formula	symmetry	case	theory	theoretical Eg [eV]	observed
L10 TaIr	-	-	HSE06	0.00	-
Mo2NiPt	Pmm2	1 + 1 superlattice	WC	0.00	-
TaTi	P-3m1	2/2 superlattice	HSE06	0.00	-
LaYCd6	P4/mmm	3 + 3 superlattice	HISS	0.00	-
HfO2	Pmn21	-	HSE06	5.48	HfO2 (P21/c): band gap 5.9 eV
CaHfSb2	R-3m	-	SCAN	0.00	-
AgCu	Cmmm	-	HSE06	0.00	-
Sr2Ag2PBi	P3m1	-	WC	0.00	-
Cu4SnGeS2Te4	Pmm2	1 + 1 superlattice	HSE06	0.00	-
ordered AlSiSb0.5P0.5	Pc	2/2 superlattice	HSE12	1.32	-
NbRu3	P63/mmc	-	HSE06	0.00	NbRu3 (phase not stated): band gap 0 eV (a metal, no gap)
SrMgO4	C2	-	rSCAN	3.43	-
ordered Nb2Co2In0.5Ga0.5	Pmc21	2/2 superlattice	N12	0.00	-
anti-CdI2-type Ta2C	-	-	HSE06	0.00	band gap 0 eV (a metal, no gap)
ordered In0.75Ga0.25Se0.5S0.5	Pm	-	HSE06	1.59	-
CoCuNiSi3	R3m	-	PBEsol	0.00	-